- 1T-VTe2, AFM, alternating (10-11) planes: rev-vdW-DF2 magnetic moment 0.00 μB per atom
- Sc2TiInO6 (space group R3), at 4 GPa: LAK magnetic moment 0.10 μB per atom
- EuPd5 (space group P6/mmm): PBEsol+SOC magnetic moment 1.07 μB per atom
- NdIrAs (space group #109), with the lattice vectors of NdIrP: r²SCAN magnetic moment 1.06 μB per atom
- Pd3Fe (space group P63/mmc): PBEsol+SOC magnetic moment 1.04 μB per atom [experiment: Pd3Fe (Cu3Au type, Pm-3m): saturation moment per atom = 1.1 μB (polycrystal, atomically ordered, extrapolated to 0 K, magnetisation)]
- FeRuO4 (space group Imm2): GGA-PBEsol magnetic moment 0.00 μB per atom
- C15 ZrFe2 (space group #227): WC magnetic moment 1.04 μB per atom [experiment: saturation moment per atom = 1.04 μB (cubic Laves, polycrystal, 4.2 K, saturation magnetization)]
- Co2NiPd (space group #11): HSE12s (remark: doubtful: the run may have ended in a false, metastable or unconverged electronic or spin state) magnetic moment 1.42 μB per atom
- Mn5Ga2Ge (space group #119), (001) biaxial strain, ε = -2%: GGA-PBEsol (remark: not the ground state) magnetic moment 0.00 μB per atom
- Fe7Pd (space group #139): GGA-PBEsol magnetic moment 2.28 μB per atom
- MgMnSe2 (space group P4/mmm), at 2.5 GPa: LDA (remark: not the ground state) magnetic moment 1.05 μB per atom
- FeGaO3 (space group #194): GGA-PBEsol magnetic moment 0.99 μB per atom [experiment: FeGaO3 (orthorhombic Pc2_1n, Pna21): saturation moment per atom = 0.09 μB (ceramic, 5 K, vibrating sample magnetometry)]
- Y2Co5P2 (space group #123): MGGAC magnetic moment 0.14 μB per atom
- CeLi2In (space group Fm-3m): LDA magnetic moment 0.22 μB per atom
- Cs2MnBr4 (space group #139): r2SCAN+rVV10 (remark: not the ground state) magnetic moment 0.71 μB per atom
- VSe (space group #194), (10-10) biaxial strain, ε = +2.4%: WC (remark: not the ground state) magnetic moment 1.35 μB per atom
- DyCuNiGe2 (space group #119): PBEsol+U+SOC magnetic moment 1.00 μB per atom
- TiVS3Se (space group #6): LDA magnetic moment 0.08 μB per atom
- Gd2MoO2 (space group #139), uniaxial [001] strain of +2%: HSE06 magnetic moment 3.61 μB per atom
- RhNi7 (space group #225), (001) biaxial strain, ε = -0.8%: HSE06 magnetic moment 0.90 μB per atom
- ScTaCo4Ga2 (space group #187): HISS magnetic moment 0.85 μB per atom
- VFe8 (space group I4/mmm), +1.5% biaxial strain in the (001) plane, other dimensions held: r²SCAN (remark: doubtful) magnetic moment 1.94 μB per atom
- Na2AuCoO4 (space group #6), under 4 GPa pressure: vdW-DF-C09 magnetic moment 0.00 μB per atom
- Fe3Pt2 (space group #194): vdW-DF-C09 magnetic moment 1.98 μB per atom